DFT results

| formula | space group | expt. | theory | remark | log moment slope with log volume | hydrostatic bulk modulus [GPa] |
|---|---|---|---|---|---|---|
| GaFe4Ta | No. 216 | - | r2SCAN | - | 1.61 | 163 |
| Ba4PdCu | P2/m | - | r2SCAN+rVV10 | - | -1.02 | 12.0 |
| Al2InTi9 | No. 123 | - | r2SCAN | - | 7.23 | 101 |
| PtNiBa2O6 | No. 225 | - | r2SCAN+U | - | 0.01 | 139 |
| Pd3Fe | No. 166 | Pd3Fe (atomically ordered cubic (Cu3Au type), Pm-3m): bulk modulus = 183 GPa (high-pressure powder neutron diffraction) | r2SCAN | - | 0.29 | 177 |
| CuCo3P4O16 | No. 6 | - | r2SCAN+U | - | 0.03 | 43.2 |
| Zn2CoBaGe | No. 123 | - | r2SCAN | - | 2.77 | 66.7 |
| Rh2YbSi2 | No. 139 | bulk modulus = 189 GPa (300 K) | r2SCAN | - | -3.57 | 147 |
| Pd4FeMn | No. 65 | - | r2SCAN | - | 0.40 | 162 |
| TmMn2Ge2 | I4/mmm | - | r2SCAN | 4f moments left out | 0.75 | 87.2 |
| LaFe6Al6 | Immm | - | r2SCAN | - | 1.31 | 110 |
| Rh6RuMn | No. 123 | - | r2SCAN | - | 0.67 | 253 |
| IrAg3F8 | No. 5 | - | r2SCAN | - | 0.22 | 28.1 |
| FePd9Al2 | P4/mmm | - | r2SCAN | - | 0.31 | 183 |
| AlFe10B3 | No. 225 | - | r2SCAN | - | 0.77 | 182 |
| Ti5Y | No. 189 | - | r2SCAN | - | 7.33 | 75.0 |
| Ba6IrAg | P-31c | - | r2SCAN | - | -0.02 | 11.6 |
| Ni2Co5 | No. 12 | - | r2SCAN | - | 0.45 | 222 |
| ZnY2Ge | No. 11 | - | r2SCAN | - | -0.96 | 74.0 |
| ZnAuTi | No. 194 | - | r2SCAN | - | 4.61 | 127 |
| V3La5O7Se6 | No. 59 | - | r2SCAN | - | 0.29 | 89.3 |
| CaFe2As2 | I4/mmm | - | r2SCAN | - | 0.58 | 60.1 |
| VCr3InTe8 | No. 160 | - | r2SCAN+rVV10 | - | 0.56 | 42.5 |
| AlMn6Si | No. 123 | - | r2SCAN | - | 1.03 | 105 |